We ran r²SCAN0 on YPaO<sub>4</sub>(110) surface (space group I4<sub>1</sub>/amd) (7.5 Å thick layer) and found that its VBM depth below vacuum is 6.38 eV.

When neutral Hf on the Ta site (Hf<sub>Ta</sub>) in HfTaNbC<sub>3</sub> (space group Imm2) (supercell of 30 atoms) is calculated with r2SCAN, the density of electronic states g(E) within roughly 0.4 eV on either side of the Fermi level is 0.269 states/eV per atom.

When a neutral Ta vacancy in a sheet of LiTa2S4 (28-atom cell) is calculated with PBEsol, the height difference Δz between the highest and lowest atoms is 9.547 Å, the average outward displacement of the defect's nearest neighbors is 0.029 Å and the maximum change in position of a host atom is 0.179 Å.

When ScAlN<sub>2</sub>(11-20) surface (space group P3m1) (6.7 Å thick layer) is calculated with PBE (remark: doubtful: it includes the strain energy of another functional's geometry), the surface energy is 1.53 J/m^2.

We ran PBEsol on a two-dimensional crystal of CdCl2-type NiI<sub>2</sub> (number of layers: 3) (remark: not the ground state) and found that its largest local spin magnetic moment μ<sub>spin</sub> is 1.252 μ_B.

We ran PBE on PdNiZn<sub>2</sub>(110) surface (space group Pmmm) (6.5 Å thick layer) and found that its surface energy is 1.26 J/m^2.

We ran PW91 on a Sn-on-Ga substitution (Sn<sub>Ga</sub>) in YGa<sub>2</sub> (space group P6/mmm) (6.25% Sn doping) and found that its density of electronic states g(E) within roughly 0.4 eV on either side of the Fermi level is 0.423 states/eV per atom.

When HfGa<sub>2</sub>(001) surface (space group I4<sub>1</sub>/amd) (6.3 Å thick layer) is calculated with PET-OMAD-S (machine-learned potential), the surface energy is 1.37 J/m^2.

When L11 CoPt(10-10) surface (5.4 Å thick layer) is calculated with EAM (force field), the surface energy is 2.64 J/m^2.

When Th4O4Se3S (space group I4mm) is calculated with HSE03 (remark: doubtful: it includes the strain energy of another functional's geometry), the ΔH<sub>mix</sub> relative to ThOSe (P4/nmm) and ThOS (P4/nmm) is 7.684 meV atom⁻¹.

Measurements on MgSiO3 (Pbca) find a volume of 10.43 Å³/atom (diffraction). We ran MACE-MPA-0 (machine-learned potential) on MgSiO<sub>3</sub> (space group C2/m) and found that its atomic volume is 9.4 Å³ per atom.

When a slab cut parallel to the (001) plane of SiO<sub>2</sub> (thickness ~9 Å, S replacing the outermost O atoms) is calculated with HSE06@PBE, the VBM depth below vacuum is 7.88 eV.

We ran PBE+D3(BJ) on a two-dimensional crystal of TaS<sub>2</sub> (space group R-3m) (number of layers: 5) and found that its energy of cleavage is 0.60 J/m^2.

When a Mn-on-Zn substitution (Mn<sub>Zn</sub>) (site 2 of 2) in MgCdZn<sub>4</sub>O<sub>6</sub> (space group Pmm2) (site fraction 1/8) is calculated with PBE (remark: doubtful), the computed maximum bandgap in the neighbourhood of the Fermi energy is 0.226 eV.

When IrCoNiCu (space group Pmm2) is calculated with PBE, the density of electronic states g(E) within roughly 0.2 eV on either side of the Fermi level is 1.176 states/eV per atom, the mean Fermi velocity ⟨v<sub>F</sub>⟩ is 2.619 10⁵ m/s, the degree of spin polarisation around E<sub>F</sub> is -9.95 % and the largest local spin magnetic moment μ<sub>spin</sub> is 1.613 μ_B.

When L12 PtNi<sub>3</sub> is calculated with PBE, the atomic volume is 12.2 Å³ per atom.